Computed values

DFT-LDA gives the (112̄0) CuPt-ordered GaAs₀.₅Sb₀.₅ surface (R3m, No. 160) (4.2 Å film) an IP of 5.20 eV. DFT (PBEsol) predicts that the (112̄0) GaInAsSb surface (R3m, No. 160) (6.5 Å film) has an IP of 4.80 eV. DFT-LDA gives the (112̄0) ordered ZnSe₀.₅Te₀.₅ surface (P3m1, No. 156) (6.3 Å film) an IP of 5.87 eV. DFT (PBEsol) gives the (101̄0) wurtzite aluminum arsenide surface (17.4 Å film) an IP of 5.35 eV. Experiment gives AlAs (F-43m) an ionisation energy of 6 eV. DFT (PBEsol) gives the (001) surface of Ag2CO3 (P21/m) (9.8 Å film) an IP of 6.13 eV. PBE+D3(BJ) gives a (110) slab of stishovite (silicon dioxide) (11.9 Å film) an IP of 7.94 eV. In the lab, SiO2 (amorphous) shows an ionisation energy of 9.4 eV. r2SCAN meta-GGA gives the (010) Rh2O3(II)-type indium sesquioxide surface (11.0 Å film) an IP of 6.59 eV. As measured, In2O3 (Ia-3) has an ionisation energy of 8.15 eV. r2SCAN+rVV10 predicts that a two-dimensional structure of 2H-tungsten disulphide (P6₃/mmc, No. 194) (2 layers) has an IP of 5.55 eV. Measurements on WS2 (R3m) find an ionisation energy of 5.74 eV (film, 1 layer). vdW-DF-cx gives a (010) slab of titanium orthosilicate (TiSiO₄) (Cmmm, No. 65) (15.7 Å film) an IP of 7.51 eV. HSE06@PBE predicts that the (100) ordered Ge₀.₅Si₀.₅O₂ surface (Pmn2₁, No. 31) (5.6 Å film) has an IP of 9.40 eV. rev-vdW-DF2 gives a two-dimensional structure of Bi₄Sb₂Te₉ an IP of 5.30 eV. DFT-LDA gives a film with its surfaces parallel to the (100) planes of gallia (Ga₂O₃) (about 12 Å thick) an IP of 7.38 eV. HSE06 hybrid DFT gives the (11-20) surface of In2AsSb (P3m1) (9.0 Å film) an IP of 5.26 eV. HSE06@PBE gives a (001) slab of silicon (Si) (16.3 Å film, hydrogen-capped) an IP of 5.19 eV. DFT (PBE) gives the (100) NaLuSSe surface (I4₁md, No. 109) (11.2 Å film) an IP of 5.13 eV. DFT-LDA predicts that a sheet of GaSe (P-6m2) (1 layer) has an IP of 6.08 eV. In the lab, GaSe (P-6m2) shows an ionisation energy of 5.4 eV (ultraviolet photoemission in ultrahigh vacuum). HSE06 hybrid DFT predicts that a (111) slab of dicopper oxide (Cu₂O) (Pn3̄m, No. 224) (12.2 Å film) has an IP of 5.57 eV. Experiment gives it an ionisation energy of 5.78 eV ((111) face, 90 K, 6 eV laser photoemission). PW91 gives the (010) chalcostibite copper antimony disulfide surface (9.6 Å film) an IP of 4.99 eV. Experiment gives CuSbS2 (Pnma) an ionisation energy of 4.98 eV (thermally treated, after in vacuo surface cleaning, residual Na and oxide, XPS). r2SCAN+D3(BJ) predicts that the (110) chalcopyrite ZGP surface (I4̄2d, No. 122) (3.9 Å film) has an IP of 5.95 eV. DFT (PBE) gives the (112̄0) Al₂CaSi₂ surface (P3̄m1, No. 164) (8.3 Å film) an IP of 3.64 eV. DFT (PBEsol) gives a (001) slab of indium(I) iodide (InI) (Cmcm, No. 63) (9.3 Å film) an IP of 5.15 eV. rSCAN gives the (112̄0) Al₂NP surface (R3m, No. 160) (8.6 Å film) an IP of 5.23 eV. r2SCAN meta-GGA predicts that the (010) Al₃NPSb surface (Cm, No. 8) (7.3 Å film) has an IP of 5.20 eV. optB88-vdW gives the (101) surface of Bi2O2Se (I4/mmm) (3.7 Å film) an IP of 5.16 eV. In the lab, Bi2O2Se (I4/mmm) shows an ionisation energy of 5.1 eV (n-type, valence band level).